Computed values

At the HSE03 level, a freestanding sheet of GeSe shows a theoretical lowest direct bandgap of 1.166 eV.
At the B3LYP level, GeSiC2 (space group P-4m2, no. 115) shows a theoretical lowest direct bandgap of 3.344 eV.
At the DFT-PBE level, TiO2 (space group P3221, no. 154) (-1.6% equibiaxial strain in (0001)) shows a theoretical lowest direct bandgap of 3.419 eV. In the lab, unstrained TiO2 (anatase, I41/amd) shows a smallest direct gap of 3.98 eV (experiment quoted from earlier work).
According to DFT-PBE, Cu2GaAlS4 (space group I-4, no. 82) (+2.25% equibiaxial strain in (001)) has a theoretical lowest direct bandgap of 0.950 eV.